W9Tc11Zn3Si37 (P4mm, No. 99)
functional: DFT-r2SCAN
cell volume per atom: 13.1 Å3/atom

Gd2Ti2O7 (Fd-3m, No. 227)
functional: DFT-r2SCAN
formation enthalpy: -3.59 eV atom⁻¹
observed: formation enthalpy = -3823 kJ/mol, or -3.602 eV/atom (high-temperature oxide melt solution calorimetry)

CsSc3Th2Se6(0001) surface (R-3m, No. 166)
functional: DFT-r2SCAN
electron work function: 1.92 eV

CsW2O6 (Fd-3m, No. 227)
functional: DFT-r2SCAN
maximum on-site magnetic moment: 0.23 μB
μ_0M_s: 0.08 T
energetic preference for ferromagnetism over the lowest-lying alternative ordering: 11 meV per magnetic atom

KNa2BiTe3 (P2_13, No. 198)
functional: r2SCAN+rVV10
magnetic moment: 0.00 μB per atom

ordered In0.5Ga0.5Te(100) surface (C2/c, No. 15)
functional: DD-RSH-CAM, as a correction to r2SCAN+rVV10
E_vac − E_VBM (DD-RSH-CAM): 4.92 eV
electron affinity (EA) from the DD-RSH-CAM hybrid functional: 3.77 eV

InCl (I-42m, No. 121)
functional: r2SCAN+rVV10
formation enthalpy: -0.98 eV atom⁻¹
observed: InCl (cubic, P213): formation enthalpy = -186.2 kJ/mol, or -0.9649 eV/atom (298 K)

GaRhTeO6 (P4_2nm, No. 102)
functional: DFT-r2SCAN
magnetic moment: 0.00 μB per atom

AcZr2N3 (P6_3mc, No. 186)
functional: DFT-r2SCAN
elongation of the equilibrium morphology: 1
ECS flatness: 1.01
area fraction of the dominant facet family in the Wulff shape: 43 %
Wulff-averaged surface energy: 1.38 J/m^2
formation energy of a 5 nm nanoparticle: -1.454 eV atom⁻¹
Wulff crystal sphericity: 0.94

Mg2RuCl6 (C2/m)
functional: DFT-r2SCAN
cell volume per atom: 22.4 Å3/atom

Ir2PtGe7 (I4/mmm), (112) surface
functional: DFT-r2SCAN
electron work function: 4.65 eV

Cm3NbO7 (C222_1, No. 20)
functional: DFT-r2SCAN
cell volume per atom: 14.4 Å3/atom

NaAu3Zr2O6 (C2/m, No. 12)
functional: DFT-r2SCAN
magnetic moment: 0.00 μB per atom

TeSe3O (P1, No. 1)
functional: r2SCAN+rVV10
calculated E_g: 1.36 eV

B7O2N5F2 (P21)
functional: r2SCAN+rVV10
formation enthalpy: -1.90 eV atom⁻¹

CaAl3BO7 (P-1, No. 2)
functional: DFT-HSE06
calculated E_g^dir: 6.51 eV
mass density: 2.96 g/cm3
ΔE vs. competing phases: 55 meV atom⁻¹